Benchmark for CePd2Ga3 (P6/mmm)

Volume
- calculated, r2SCAN: 17.94 Å³/atom
- calculated, r2SCAN+rVV10: 17.69 Å³/atom
- lab: 17.88 Å³/atom (diffraction)